DFT (PBEsol) run on rhombohedral lanthanum aluminium oxide, +2% equibiaxial strain in (11-20) finished: calculated band gap = 3.37 eV; vs experiment: unstrained LaAlO3 (R-3c): band gap = 5.6 eV (single crystal, optical measurement)
CHGNet 0.3.0 (machine-learned potential) run on Co5Ni (P2/m), -1.5% biaxial strain in the (001) plane finished: energy relative to the unstrained cell = 4.389 meV/atom, mean in-plane stress, positive in tension = -4.536 GPa
DFT (PBE) run on potassium gallium selenide K3GaSe3 (P21/c), -3% equibiaxial strain in (010) finished: longest distance from K to its first shell of neighbours = 4.444 Å, strain normal to the (010) plane = 4.607 %
DFT (PBEsol) run on manganese gallium nitride (Pm-3m) finished: lattice constant a = 3.726 Å, density = 7.981 g/cm³, mean distance to the nearest neighbour = 2.017 Å; vs experiment: a = 3.903 Å (perovskite type, powder, 293 K)
DFT (PBE) run on titanium(III) nitride (I4/mmm), external pressure of 10 GPa finished: calculated band gap = 0.00 eV; vs experiment: TiN (rock-salt (B1), Fm-3m) at ambient pressure: band gap = 0 eV (a metal, no gap)
DFT-LDA run on HfTiSe4, sheet, +2% uniaxial strain along a shortest lattice vector (remark: doubtful) finished: density of states within about 0.2 eV of the Fermi level = 0.145 states/eV per atom
DFT (PBE) run on W2SeTe3 (P-3m1) (remark: doubtful: it includes the strain energy of another functional's geometry) finished: energy relative to the P3m1 order with 7% unlike pairs = 1.012 meV/atom
DFT (PBE) run on wurtzite cadmium(II) telluride finished: volume = 35.9 Å³ per atom; vs experiment: CdTe (F-43m): volume = 34.01 Å³/atom (diffraction)
PET-OMat-S+D3(BJ) (machine-learned potential) run on S3SeZr2, isolated sheet, ε_biax = -0.8% in plane finished: energy relative to the unstrained cell = 1.475 meV/atom, mean in-plane stress, positive in tension = -0.812 N/m
optB88-vdW run on GeSiSn (Cm), +2.4% equibiaxial strain in (100) finished: volume = 27.7 Å³ per atom
DFT-LDA run on AlB2N3 (C2/m) finished: electron effective mass = 0.61 electron masses
HSE06@PBE run on GeSiO4 (P21212), +1.2% biaxial strain in the (100) plane finished: calculated smallest direct gap = 4.865 eV
rev-vdW-DF2 run on Al-Pb compound Al2Pb (I4/mmm) (remark: doubtful: it relaxed to a cell whose proportions differ from the given one's by over 8%) finished: elastic constant C13 = 44.40 GPa, elastic constant C33 = 51.95 GPa, elastic constant C44 = 6.03 GPa, Poisson's ratio (Hill average) = 0.447, longitudinal speed of sound in a polycrystal = 2.826 km/s, transverse speed of sound in a polycrystal = 0.875 km/s
SevenNet-0 (machine-learned potential) run on indium iron oxide InFeO3 (R-3) finished: shear modulus (Hill average) = 60.76 GPa, Young's modulus (Hill average) = 162.7 GPa, Poisson's ratio (Hill average) = 0.339, longitudinal speed of sound in a polycrystal = 6.396 km/s, transverse speed of sound in a polycrystal = 3.160 km/s, elastic Debye temperature = 462.2 K
MACE-MPA-0 (machine-learned potential) run on Hf-Ni-Pb compound HfNiPb5 (P4/mmm) finished: elastic constant C11 = 65.73 GPa, elastic constant C12 = 72.57 GPa, elastic constant C13 = 54.85 GPa, elastic constant C33 = 75.27 GPa, elastic constant C44 = -5.59 GPa
GFN1-xTB (tight binding) run on Ge3Si (C2/m), -3% equibiaxial strain in (001) finished: energy relative to the unstrained cell = 17.73 meV/atom, mean in-plane stress, positive in tension = -4.095 GPa
DFT (PBE) run on As2GaLi3Mo2O14 (P-1) finished: density = 4.182 g/cm³, mean distance to the nearest neighbour = 1.801 Å, lattice constant a = 5.289 Å, lattice constant b = 5.509 Å, lattice constant c = 9.716 Å, mean distance from the Ga site to its 6 nearest neighbours = 1.995 Å
DFT (PBEsol) run on HgSSeZn (P3m1) finished: bulk modulus = 62 GPa
rev-vdW-DF2 run on sodium titanium molybdenum oxide Na2TiMoO6 (R3), -3% equibiaxial strain in (0001) finished: electron effective mass = 1.12 electron masses
revPBE+D4 run on magnesium sulfide MgS2 (P63/mmc) (remark: doubtful) finished: static dielectric constant = 8.8
PET-OMat-S (machine-learned potential) run on Co2GeNi2Si (P3m1) (remark: without LO-TO splitting) finished: highest zone-center phonon = 354 cm⁻¹
PET-OMat-S (machine-learned potential) run on Fe-Co-Pd compound Fe2CoPd (I4/mmm) finished: volume = 12.7 Å³ per atom
DFT-LDA run on MoSSe (P-6m2), -2% equibiaxial strain in (0001) finished: lowest optical phonon at the zone centre (negative if imaginary) = 33.41 cm⁻¹
DFT (PBEsol) run on Ag-Cu-Sn compound Ag5CuSn2 (P21/m), -1.2% strain applied along the [001] axis finished: volume = 17.4 Å³ per atom
DFT (PBE) run on KCa4AsO3 (P-6m2) finished: lattice constant a = 7.424 Å, lattice constant c = 4.623 Å, density = 2.426 g/cm³, mean distance to the nearest neighbour = 2.388 Å, shortest distance from As to its first shell of neighbours = 3.042 Å, longest distance from As to its first shell of neighbours = 3.042 Å
MACE-MPA-0 (machine-learned potential) run on copper cobalt germanide CuCo2Ge2 (Pmma), -0.8% equibiaxial strain in (100) finished: volume = 12.7 Å³ per atom
PET-OMAD-S (machine-learned potential) run on indium aluminum phosphide In2Al5P7 (R3m) finished: elastic constant C44 = 31.81 GPa, Poisson's ratio (Hill average) = 0.293, Vickers hardness (empirical estimate) = 5.567 GPa, longitudinal speed of sound in a polycrystal = 6.311 km/s, transverse speed of sound in a polycrystal = 3.413 km/s, elastic Debye temperature = 406.0 K
DFT (PBEsol) run on Ni-W compound NiW2 (Fm-3m) finished: density of states within about 0.2 eV of the Fermi level = 1.228 states/eV per atom, mean Fermi velocity = 3.631 10⁵ m/s
DFT (PBEsol) run on copper indium gallium oxide Cu2InGaO4 (P-3m1) finished: lattice constant a = 3.138 Å, lattice constant c = 11.54 Å, density = 6.338 g/cm³, mean distance to the nearest neighbour = 1.899 Å, shortest distance from Ga to its first shell of neighbours = 2.047 Å, longest distance from Ga to its first shell of neighbours = 2.047 Å
DFT (PBEsol) run on Ru-Co compound Ru2Co (P-62m) finished: volume = 12.3 Å³ per atom
DFT (PBE) run on cubic GeTe (Fm-3m) finished: density = 6.162 g/cm³, mean distance to the nearest neighbour = 2.999 Å, lattice constant a = 5.999 Å, mean distance from the Ge site to its 6 nearest neighbours = 2.999 Å; vs experiment: density = 6.14 g/cm³ (halite), a = 6.01 Å (β, rock-salt, high-temperature phase, stable above 630-700 K)
r2SCAN meta-GGA run on antifluorite Mg2Ge (Fm-3m) finished: volume = 21.4 Å³ per atom